DFT results

[PBE] TaNbW₂Mo₂(010) surface (space group #38), 9.0 Å film: work function = 4.66 eV
[r2SCAN] Sc2InN3 (space group P-3m1), (10-10) surface, 8.4 Å film: surface energy = 3.05 J/m2
[HSE06@PBE] WMo3SSe7 (space group Cm), sheet, 2 layers: calculated band gap = 1.77 eV
[PBEsol+D3] low cristobalite (SiO₂): calculated smallest direct gap = 6.290 eV; vs experimental value: SiO2 (P42/mnm): optical gap = 8.75 eV (single crystal, 290 K, optical absorption threshold)
[PBE+D3(BJ)] Ga₈TeSe₇ (space group #156), neutral missing Se atom (VSe) (site 1 of 7), 48-atom cell, from the pure elements: defect formation energy = 2.97 eV
[PBE] WMoCuAl₅ (space group #123), Pd-on-Cu substitution (PdCu), 1 in 4: lattice constant a = 3.804 Å, lattice constant c = 8.259 Å, mean distance from the doped site to its 12 nearest neighbours = 2.743 Å, change in volume per atom = 0.911 %
[PBEsol] MnCoAlSi (space group #216) (remark: without LO-TO splitting): top optical phonon = 381 cm-1
[PBE] Ta₃NbC₄ (space group #123), neutral missing C atom (VC) (next to 6 Ta), 32-atom cell: mean outward shift of the defect site's first shell of neighbours = 0.039 Å, largest shift of a host atom = 0.045 Å